Computed values

Measurements on CaZn2Sb2 (trigonal CaAl2Si2 type, P-3m1) at ambient pressure find a = 4.434, c = 7.449 Å (173 K, single crystal x-ray diffraction).
Task: estimate the r²SCAN result for CaZn2Sb2 (space group P-3m1) (at 6 GPa).
Answer: length of lattice vector a 4.323 angstrom, lattice parameter c 7.167 angstrom, theoretical density 5.933 g/cm³, mean nearest-neighbour (NN) spacing 2.719 angstrom, minimum first-shell coordination distance d_min of Ca 3.086 angstrom and longest Ca–neighbour distance in the first coordination sphere 3.086 angstrom

Q: What does PBEsol give for Al3AsSb2 (space group P3m1) (+1.5% uniaxial strain along [0001])?
A: The length of lattice vector a is 4.234 angstrom, the lattice parameter c is 10.57 angstrom, the theoretical density is 4.040 g/cm³, the mean nearest-neighbour (NN) spacing is 2.572 angstrom, the minimum first-shell coordination distance d_min of Al is 2.486 angstrom and the longest Al–neighbour distance in the first coordination sphere is 2.688 angstrom.

Task: estimate the PBEsol result for luzonite-type Ga0.75Al0.25As.
Answer: length of lattice vector a 5.667 angstrom, theoretical density 4.889 g/cm³ and mean nearest-neighbour (NN) spacing 2.454 angstrom

In the lab, unstrained LaC2 (CaC2 type, I4/mmm) shows a = 3.93, c = 6.57 Å. In the lab, unstrained LaC2 (tetragonal, I4/mmm) shows a density of 5.29 g/cm³ (298 K).
Q: What does PBEsol give for tetragonal LaC2 (space group I4/mmm) (+1% biaxial strain in the (001) plane)?
A: The length of lattice vector a is 3.931 angstrom, the lattice parameter c is 6.520 angstrom, the theoretical density is 5.371 g/cm³, the mean nearest-neighbour (NN) spacing is 1.734 angstrom, the minimum first-shell coordination distance d_min of La is 2.613 angstrom and the longest La–neighbour distance in the first coordination sphere is 2.854 angstrom.

Experiment gives unstrained NbSiAs (P4/nmm) a = 3.491, c = 7.899 Å.
Task: estimate the PBEsol result for NbSiAs (space group P4/nmm) (biaxial ε_∥ = -3.6%, (001) plane).
Answer: length of lattice vector a 3.350 angstrom, lattice parameter c 8.033 angstrom, theoretical density 7.216 g/cm³, mean nearest-neighbour (NN) spacing 2.537 angstrom, minimum first-shell coordination distance d_min of Nb 2.621 angstrom and longest Nb–neighbour distance in the first coordination sphere 2.850 angstrom

Measurements on BP (F-43m) find a = 4.538 Å and a density of 2.9 g/cm³ (cubic, 298 K).
Q: What does PBEsol give for c-boron monophosphide?
A: The length of lattice vector a is 4.521 angstrom, the theoretical density is 3.004 g/cm³, the mean nearest-neighbour (NN) spacing is 1.957 angstrom and the average distance d_avg from P to the 4 nearest atoms is 1.957 angstrom.

Experimentally, Rb2Se (Fm-3m) has a = 8.01 Å (cubic) and a density of 3.22 g/cm³ (cubic, 298 K).
Q: What does PBEsol give for antifluorite Rb2Se (space group Fm-3m)?
A: The length of lattice vector a is 7.948 angstrom, the theoretical density is 3.306 g/cm³, the mean nearest-neighbour (NN) spacing is 3.442 angstrom, the minimum first-shell coordination distance d_min of Rb is 3.442 angstrom and the longest Rb–neighbour distance in the first coordination sphere is 3.442 angstrom.

Q: What does PBEsol give for InAl2P2As (space group I-4m2)?
A: The length of lattice vector a is 4.009 angstrom, the lattice parameter c is 17.02 angstrom, the theoretical density is 3.709 g/cm³ and the mean nearest-neighbour (NN) spacing is 2.422 angstrom.

Measurements on MgCu2 (Fd-3m) find a = 7.021 Å (diffraction) and a density of 5.76 g/cm³ (single crystal, 298 K).
Task: estimate the PBEsol result for MgCu2 (space group Fd-3m).
Answer: length of lattice vector a 6.936 angstrom, theoretical density 6.027 g/cm³ and mean nearest-neighbour (NN) spacing 2.593 angstrom

Q: What does PBEsol give for CuAu-ordered GaAlN2 (space group P-4m2)?
A: The length of lattice vector a is 3.142 angstrom, the lattice parameter c is 4.424 angstrom, the theoretical density is 4.741 g/cm³, the mean nearest-neighbour (NN) spacing is 1.908 angstrom, the minimum first-shell coordination distance d_min of Ga is 1.948 angstrom and the longest Ga–neighbour distance in the first coordination sphere is 1.948 angstrom.

Experimentally, BN (F-43m) has a = 3.62 Å (zincblende, 298 K) and a density of 3.49 g/cm³ (cubic, polycrystal, compact pressed at 2440 C, no residual graphitic BN, water immersion).
Task: estimate the PBEsol result for boron nitride (space group F-43m).
Answer: length of lattice vector a 3.608 angstrom, theoretical density 3.510 g/cm³, mean nearest-neighbour (NN) spacing 1.562 angstrom, minimum first-shell coordination distance d_min of B 1.562 angstrom and longest B–neighbour distance in the first coordination sphere 1.562 angstrom

In experiments on SrS (Fm-3m) at ambient pressure, a = 6.02 Å (298 K). In experiments on SrS (cubic, Fm-3m) at ambient pressure, the density is 3.7 g/cm³ (288 K).
Task: estimate the PBEsol result for rock-salt strontium monosulfide (under 3 GPa).
Answer: length of lattice vector a 5.877 angstrom, theoretical density 3.917 g/cm³, mean nearest-neighbour (NN) spacing 2.938 angstrom, minimum first-shell coordination distance d_min of Sr 2.938 angstrom, longest Sr–neighbour distance in the first coordination sphere 2.938 angstrom and ΔV/V -4.916 %

In the lab, NaF (Fm-3m) shows a = 4.62 Å (298 K, x-ray diffraction) and a density of 2.79 g/cm³ (cubic, single crystal, 298 K).
Task: estimate the PBEsol result for rock-salt sodium fluoride (space group Fm-3m).
Answer: length of lattice vector a 4.646 angstrom, theoretical density 2.782 g/cm³ and mean nearest-neighbour (NN) spacing 2.323 angstrom

Task: estimate the PBEsol result for 2H delafossite copper indium oxide (under 2 GPa).
Answer: length of lattice vector a 3.287 angstrom, lattice parameter c 11.53 angstrom, theoretical density 6.479 g/cm³, mean nearest-neighbour (NN) spacing 1.908 angstrom, minimum first-shell coordination distance d_min of Cu 1.819 angstrom and longest Cu–neighbour distance in the first coordination sphere 1.819 angstrom

When YNiSb (F-43m) is measured, a = 6.312 Å (diffraction).
Task: estimate the PBEsol result for YNiSb (space group F-43m).
Answer: length of lattice vector a 6.271 angstrom, theoretical density 7.256 g/cm³, mean nearest-neighbour (NN) spacing 2.715 angstrom, minimum first-shell coordination distance d_min of Sb 2.715 angstrom and longest Sb–neighbour distance in the first coordination sphere 2.715 angstrom

Measurements on Zr (P63/mmc) find a = 3.23, c = 5.15 Å (cph) and a density of 6.44 g/cm³ (298 K).
Task: estimate the PBEsol result for alpha-Zr (space group P63/mmc).
Answer: length of lattice vector a 3.185 angstrom, lattice parameter c 5.119 angstrom, theoretical density 6.738 g/cm³ and mean nearest-neighbour (NN) spacing 3.152 angstrom

Task: estimate the PBEsol result for CdZnSSe (space group R3m).
Answer: length of lattice vector a 4.048 angstrom, lattice parameter c 19.88 angstrom, theoretical density 5.100 g/cm³ and mean nearest-neighbour (NN) spacing 2.398 angstrom

As measured, CsF (Fm-3m) has a = 6.01 Å (rock-salt, 298 K) and a density of 4.64 g/cm³ (single crystal).
Task: estimate the r²SCAN result for rock-salt CsF (space group Fm-3m).
Answer: length of lattice vector a 6.014 angstrom, theoretical density 4.638 g/cm³, mean nearest-neighbour (NN) spacing 3.007 angstrom, minimum first-shell coordination distance d_min of F 3.007 angstrom and longest F–neighbour distance in the first coordination sphere 3.007 angstrom

Task: estimate the PBEsol result for ordered Sc0.5Al0.5N (space group R-3m) (biaxial ε_∥ = -2.4%, (0001) plane).
Answer: length of lattice vector a 2.957 angstrom, lattice parameter c 14.81 angstrom, theoretical density 4.441 g/cm³, mean nearest-neighbour (NN) spacing 2.079 angstrom, minimum first-shell coordination distance d_min of N 2.050 angstrom and longest N–neighbour distance in the first coordination sphere 2.166 angstrom

Experiment gives NbC (Fm-3m) a = 4.47 Å (fcc, 298 K) and a density of 7.82 g/cm³ (face-centred cubic).
Task: estimate the PBEsol result for rock-salt columbium carbide (space group Fm-3m).
Answer: length of lattice vector a 4.448 angstrom, theoretical density 7.918 g/cm³, mean nearest-neighbour (NN) spacing 2.224 angstrom, minimum first-shell coordination distance d_min of C 2.224 angstrom and longest C–neighbour distance in the first coordination sphere 2.224 angstrom

In experiments on RuSi (Pm-3m), a = 2.9 Å (α, CsCl type) and the density is 8.5 g/cm³ (β, B2).
Q: What does PBEsol give for CsCl-type ruthenium monosilicide (space group Pm-3m)?
A: The length of lattice vector a is 2.909 angstrom, the theoretical density is 8.716 g/cm³, the mean nearest-neighbour (NN) spacing is 2.519 angstrom and the closest interatomic contact involving ruthenium is 2.519 angstrom.

As measured, unstrained GaN (hexagonal, P63mc) has a density of 6.1 g/cm³ (293 K). As measured, unstrained GaN (wurtzite, P63mc) has a = 3.189, c = 5.186 Å (quoted experimental value).
Task: estimate the PBEsol result for gallium mononitride (biaxial ε_∥ = -0.75%, (0001) plane).
Answer: length of lattice vector a 3.158 angstrom, lattice parameter c 5.202 angstrom, theoretical density 6.191 g/cm³, mean nearest-neighbour (NN) spacing 1.936 angstrom, minimum first-shell coordination distance d_min of Ga 1.936 angstrom and longest Ga–neighbour distance in the first coordination sphere 1.949 angstrom

As measured, Nb2AlC (P63/mmc) has a = 3.107, c = 13.888 Å (X-ray diffraction) and a density of 6.34 g/cm³ (polycrystal).
Task: estimate the PBEsol result for 211 MAX phase Nb2AlC.
Answer: length of lattice vector a 3.090 angstrom, lattice parameter c 13.85 angstrom, theoretical density 6.520 g/cm³, mean nearest-neighbour (NN) spacing 2.340 angstrom, minimum first-shell coordination distance d_min of Nb 2.169 angstrom and longest Nb–neighbour distance in the first coordination sphere 2.169 angstrom

Experiment gives unstrained BeS (ZnS type, F-43m) a density of 2.36 g/cm³. Experiment gives unstrained BeS (zinc blende (B3), F-43m) a = 4.87 Å (powder, 300 K, energy-dispersive x-ray diffraction).
Q: What does PBEsol give for B3 beryllium monosulfide (under uniaxial strain of -1.5% in the [111] direction)?
A: The length of lattice vector a is 4.821 angstrom, the theoretical density is 2.435 g/cm³, the mean nearest-neighbour (NN) spacing is 2.075 angstrom, the minimum first-shell coordination distance d_min of S is 2.075 angstrom, the longest S–neighbour distance in the first coordination sphere is 2.092 angstrom and the average transverse strain is 0.266 %.